| Formula | Space group | Case | Method | Remark | Result | lab value |
|---|---|---|---|---|---|---|
| RhPt3 | #221 | - | PBEsol | - | ρ 19.52 g/cc; mean nearest-neighbour distance 2.745 Å; lattice parameter along the a axis 3.883 Å; average bond length from Pt to its 12 closest atoms 2.745 Å; average bond length from Rh to its 12 closest atoms 2.745 Å | - |
| NiAs-type PtBi | - | (11-20) surface, thickness t = 8.7 Å | PBEsol | - | surface energy per unit area 0.79 J/m² | - |
| chalcopyrite ZnGeP2 | #122 | (110) surface, thickness t = 5.8 Å | MACE-MPA-0 (machine-learned potential) | - | surface energy per unit area 0.66 J/m² | - |
| TiFe2Ni3O8 | #12 | - | PBEsol | doubtful | average bond length from Fe to its 6 closest atoms 1.921 Å; average bond length from Ti to its 6 closest atoms 1.974 Å | - |
| AlB2N3 | #156 | (11-20) surface, thickness t = 6.9 Å | PBEsol | - | calculated smallest direct gap 2.100 eV | - |
| 3R-TaSe2 | - | two-dimensional (2D) nanosheet, 1 layer thick | LDA | - | electron work function 5.46 eV | TaSe2 (P63/mmc): work function 5.5 eV (film, 4 layers, in-situ ultraviolet photoemission) |
| Hf4TiN5 | #139 | - | r2SCAN | - | D(E) averaged from about 0.2 eV below to about 0.2 eV above E_F 0.344 states/eV per atom | - |
| 4H-ZnS | P63mc | (10-10) surface, 10.0 Å film | PBEsol+D3 | doubtful: it includes the strain energy of another functional's geometry | surface energy per unit area 0.88 J/m² | - |
| antiperovskite Ti3AlN | - | - | PET-OMat-S (machine-learned potential) | - | ω_max(Γ) of the simulation cell 634.1 cm-1 | - |
| ScSbSeTe2 | R3m | sheet, 3 layers | LDA | - | D(E) averaged from about 0.2 eV below to about 0.2 eV above E_F 0.204 states/eV per atom | - |
| Ge4Si3 | #8 | neutral Ge vacancy (site 6 of 8), 42-atom host supercell, Ge-rich regime | RPBE | doubtful: it includes the strain energy of another functional's geometry | formation energy E_f 1.52 eV | - |
| TiMoAl6 | #12 | neutral antisite Mo on the Al sublattice (next to 8 Al, 1 Mo and 3 Ti), 24 atoms/cell | r2SCAN | - | mean outward relaxation of the nearest neighbours around the defect -0.021 Å; greatest distance moved by any host atom 0.092 Å | - |